First-principles data

compound  space group  case  theory  remark  result  experiment
tetragonal WSi₂  -  -  optB88-vdW  -  formation energy per atom -0.18 eV/atom  formation enthalpy = -91.8 kJ/mol
α-BiTaO₄  -  -  revTPSS  -  formation energy per atom -2.22 eV/atom  -
rhombohedral Bi₂Se₃  -  -  r²SCAN+rVV10, corrected for spin-orbit coupling  -  formation energy per atom -0.34 eV/atom  formation enthalpy = -139 kJ/mol, or -0.289 eV per atom (at 298 K, by electromotive force measurements)
alpha-As₂Te₃  C2/m  -  r2SCAN meta-GGA  -  cohesive energy 2.51 eV/atom  cohesive energy = 2.64 eV per atom (heats of formation)
pyrite-type SiP₂  Pa-3  -  r²SCAN+rVV10  -  calculated electronic band gap 0.00 eV  SiP2 (phase not stated): band gap = 2.0 eV
CdCl2-type NiI₂  -  -  HSEsol  -  a 3.903 Å; unit cell dimension c 20.375 Å  a = 3.91, c = 19.67 Å (C19)
rock-salt CsF  Fm-3m  -  BLYP  -  electronic part of the relative permittivity (εel) 2.22  electronic permittivity = 2.16
Ir  -  -  r²SCAN+rVV10  -  atomic volume 14.1 Å^3/atom  volume = 14.15 Å³/atom (diffraction)
monoclinic Ba₂V₂Te₂O₁₁  P2₁/m  -  RPBE  -  formation energy per atom -2.06 eV/atom  -
cubic BP  -  -  BEEF-vdW  without LO-TO splitting  highest-frequency Γ mode without LO–TO splitting 803 1/cm  highest zone-centre phonon = 794 cm⁻¹ (zinc blende, 300 K, Raman scattering)
α-MoSi₂  I4/mmm  -  rVV10  -  C33 480 GPa; C44 189 GPa; C66 187 GPa  C33 = 514.5 GPa, C44 = 204.2 GPa, C66 = 200 GPa (C11b, single crystal, 0 K values)
PbB4O7  Pmn21  -  HSE06 hybrid DFT  -  formation energy per atom -2.33 eV/atom  formation enthalpy = -2858 kJ/mol (298 K)
tetragonal CeCoIn₅  P4/mmm  -  revTPSS  -  atomic volume 21.9 Å^3/atom  volume = 22.80 Å³/atom (diffraction)
perovskite YTiO₃  Pnma  -  r²SCAN+U  -  atomic volume 11.6 Å^3/atom  volume = 11.47 Å³/atom (127 K, diffraction)
La3Si2  P4/mbm  -  rev-vdW-DF2  -  a 7.883 Å; unit cell dimension c 4.406 Å  a = 7.87, c = 4.5 Å
rhombohedral InF₃  R-3c  geometry optimized with r2SCAN  evGW0  -  calculated electronic band gap 9.08 eV  band gap = 8.2 eV
Mn₅Si₃O₁₂ garnet  -  -  rev-vdW-DF2  -  formation energy per atom -2.13 eV/atom  -
tetragonal LaCuOSe  P4/nmm  geometry optimized with r2SCAN  r²SCANh  -  calculated electronic band gap 2.58 eV  band gap = 2.82 eV
HoAu3  Pmmn  -  PBE0  -  formation energy per atom -0.74 eV/atom  -
Ba5In4Te4S7  Imm2  on the r2SCAN+rVV10 structure  CAM-B3LYP  -  calculated minimum direct band gap 4.59 eV  band gap = 2.13 eV (optical absorption edge)
hcp Dy  P6₃/mmc  -  MS2  4f moments left out  spin moment per Dy atom 0.00 μB  ordered moment = 9.5 μB (for Dy, same in ferromagnetic and helical states, neutron diffraction)
Ba2YInTe5  Cmc21  -  PBE0  -  formation energy per atom -1.56 eV/atom  -
tetragonal CsInCl₃  I4/m  structure relaxed with r2SCAN+rVV10  HSE06 hybrid DFT  -  calculated electronic band gap 2.57 eV  optical gap = 3.0 eV (charge-ordered distorted double perovskite, 300 K, optical absorbance)
BaMnO3  P63mc  on the r2SCAN+U structure  r²SCAN+U with independent particles and G0W0's gap, at 589 nm  -  index of refraction (n) 2.20; birefringence 0.258  -